Computed values

1. HfCrB4 (space group Cmmm): PBE formation energy per atom -0.68 eV/atom
2. SrCaSb4 (space group Pm): r²SCAN formation energy per atom -0.76 eV/atom
3. Co2Ir3Pd3 (space group P-3m1): r²SCAN atomic volume 13.8 A^3/atom
4. Cs4I3F (space group I-4m2): r2SCAN+rVV10 theoretical density 4.44 g/cc, formation energy with respect to competing phases 35 meV atom⁻¹, crystal binding energy relative to isolated atoms 3.09 eV/atom
5. MnPtBe (space group P4/nmm): r²SCAN computed bandgap energy 0.00 eV
6. K2NiAs2 (space group Cmcm), NSP calculation: r²SCAN formation energy per atom -0.37 eV/atom
7. NaAgC2 (space group P4/mmm): r2SCAN+rVV10 formation energy per atom 0.41 eV/atom
8. NaAgO (space group Cmme): r²SCAN formation energy per atom -0.88 eV/atom
9. Ca5SiAs2 (space group Ama2): r²SCAN theoretical density 2.91 g/cc, formation energy with respect to competing phases 15 meV atom⁻¹, crystal binding energy relative to isolated atoms 3.65 eV/atom, electronic density of states at the Fermi level N(EF) 0.04 per eV per atom
10. BaCo2P4 (space group I4/mmm), NSP calculation: r²SCAN theoretical density 5.25 g/cc, crystal binding energy relative to isolated atoms 4.25 eV/atom, electronic density of states at the Fermi level N(EF) 0.61 per eV per atom
11. Li2Fe5S8 (space group P1): r²SCAN theoretical density 2.98 g/cc, formation energy with respect to competing phases 15 meV atom⁻¹
12. YBeB2 (space group P63/mmc): a learned potential, on a structure that the potential relaxed and DFT didn't equilibrium volume V0 from ML force field relaxation only (no DFT relaxation) 11.98 A^3/atom, formation energy from a machine-learning potential on its own relaxed structure without DFT relaxation -0.166 eV/atom, ML-potential decomposition energy (negative if stable, structure relaxed by the potential and not by DFT) 364 meV atom⁻¹
13. Sr4Fe3SnO12 (space group R-3): r2SCAN+U magnetic moment 0.60 μB/atom
14. CuCrO2 (space group P63/mmc): r²SCAN largest site-resolved magnetic moment 2.41 Bohr magnetons, saturation magnetization 0.00 T, energy of the lowest non-ferromagnetic order relative to the ferromagnetic state -17 meV per magnetic atom; vs expt.: CuCrO2 (R-3m): ordered moment = 2.8 μB (single crystal, for Cr, 5 K, neutron diffraction)
15. AgScZrSe4 (space group Imma): PBE theoretical density 5.18 g/cc, formation energy with respect to competing phases 2 meV atom⁻¹, crystal binding energy relative to isolated atoms 4.55 eV/atom
16. BeCN2 (space group I-42d), start: r²SCAN: G0W0@r2SCAN minimum direct band gap Eg (G0W0 on r2SCAN) 7.29 eV, difference between the direct and fundamental band gaps (G0W0 from r2SCAN) 0.06 eV
17. TlMnTe2 (space group C2/m): r²SCAN largest site-resolved magnetic moment 4.16 Bohr magnetons, saturation magnetization 0.00 T, energy of the lowest non-ferromagnetic order relative to the ferromagnetic state -171 meV per magnetic atom
18. RaPbCl6 (space group R-3): r2SCAN+rVV10 energy cost of Cl2 loss 0.22 eV per molecule, first-stage gravimetric Cl2 release capacity 11.0 %
19. Bi3O4Cl (space group P4/mmm): HSE06 computed minimum vertical gap between the valence and conduction bands 2.54 eV
20. HoNiSb2 (space group P4/nmm), compare: mixture: LDA against the same mixture E(compound) − E(competing-phase mixture) in DFT-LDA 8 meV atom⁻¹
21. HfTiN2Cl2 (space group P2/m): r2SCAN+rVV10 formation energy per atom -2.01 eV/atom
22. Mn3IrN (space group P-4m2): PBE atomic volume 11.5 A^3/atom; vs expt.: Mn3IrN (Pm-3m): volume = 11.98 Å³/atom (diffraction)
23. KAu3Tl2As2 (space group R-3m): HSE06 computed bandgap energy 0.77 eV
24. KNaAu2O4 (space group Pmmm): r2SCAN+rVV10 atomic volume 15.9 A^3/atom
25. Mn2CoNiAs2 (space group P-4m2): r²SCAN theoretical density 7.24 g/cc, formation energy with respect to competing phases 45 meV atom⁻¹, crystal binding energy relative to isolated atoms 3.92 eV/atom, electronic density of states at the Fermi level N(EF) 0.37 per eV per atom
26. KCrSe2 (space group R-3m): r²SCAN computed minimum vertical gap between the valence and conduction bands 1.58 eV
27. Mn3Co6Sn2As (space group I4/mmm), double counting: fixed, kelvin: 600: PBEsol+DMFT at 600 K with a fixed double counting, paramagnetic paramagnetic DMFT band gap 0.0 eV, max. long-lived local moment mz (DMFT, PM phase) 3.5 Bohr magnetons, maximum instantaneous local moment along a single axis (DMFT) 3.69 Bohr magnetons
28. Sc2Ni2AlSi (space group Pmc2_1): r²SCAN formation energy per atom -0.75 eV/atom
29. La2PdTe3 (space group P3m1): PBE magnetic moment 0.00 μB/atom
30. V3O5 (space group P2_1/c): r2SCAN+U formation energy per atom -2.51 eV/atom; vs expt.: V3O5 (P2/c): formation enthalpy = -2.564 eV/atom (powder, 298.15 K, combustion calorimetry)
31. LiNi3O4 (space group Immm): r2SCAN+U largest site-resolved magnetic moment 1.66 Bohr magnetons, saturation magnetization 0.17 T, Fermi-level spin polarization magnitude 100 %, energy of the lowest non-ferromagnetic order relative to the ferromagnetic state -42 meV per magnetic atom
32. Mn2Ni4SnSb (space group R-3m): r²SCAN magnetic moment 1.09 μB/atom